Simulation summary

Mn8Be3B6 (space group Cmmm)
functional: PBEsol, at 300 K with vibrations
PBEsol volume at 300 K including vibrational effects: 8.51 Å^3/atom

TbMg3 (space group Fm-3m)
functional: PBEsol, at 300 K with vibrations
PBEsol volume at 300 K including vibrational effects: 24.30 Å^3/atom
experiment: volume = 24.27 Å³/atom (diffraction)